First-principles data

GGA-PBEsol predicts that V4PdGa3 in P-4m2 has a volume of 13.6 A^3/atom. r2SCAN+rVV10 predicts that IrO5As in P-1, no. 2 has a volume of 13.5 A^3/atom. r2SCAN+rVV10 gives Mg2BiSe3F in C2/m, no. 12 a volume of 21.5 A^3/atom. r²SCAN gives Mn2Ca2As2PH in Cmcm, no. 63 a volume of 20.3 A^3/atom. r2SCAN+U gives zinc germanate in I-42d, no. 122 (spin-unpolarized) a volume of 12.0 A^3/atom. Experiment gives Zn2GeO4 (R-3) a volume of 13.41 Å³/atom (diffraction). r2SCAN+U+rVV10 gives Co2ClF3 in P-1 a volume of 14.1 A^3/atom. r²SCAN predicts that the ruthenium gallium germanide Ru3GaGe2 in P4/mmm, no. 123 has a volume of 13.5 A^3/atom. r2SCAN+rVV10 gives the chromium tin phosphide CrSn3P4 in R-3m, no. 166 a volume of 19.6 A^3/atom.